Ta6MoC7 (No. 12)
functional: hybrid DFT (HSE06)
density of states within about 0.4 eV of the Fermi level: 0.267 states/eV per atom

Ta4Mo3 (No. 139), zirconium on the tantalum site (14-fold site), 1 of 20 replaced
functional: DFT (PBEsol)
density of states within about 0.4 eV of the Fermi level: 0.890 states/eV per atom

PbO2 (Pnnm), (100) surface, 12.5 Å film
functional: hybrid DFT (HSE06)
calculated band gap: 0.88 eV
experiment: bulk PbO2 (β, P42/mnm): optical gap = 1.7 eV

sanmartinite (ZnWO4)
functional: hybrid DFT (HSE06)
lattice constant a: 4.704 Å
lattice constant b: 5.747 Å
lattice constant c: 4.928 Å
density: 7.809 g/cm³
mean distance to the nearest neighbour: 1.870 Å
mean distance from Zn to its 6 nearest neighbours: 2.124 Å
experiment: a = 4.684, b = 5.71, c = 4.922 Å (monoclinic wolframite, powder, diffraction, on the paper's own axes), density = 7.87 g/cm³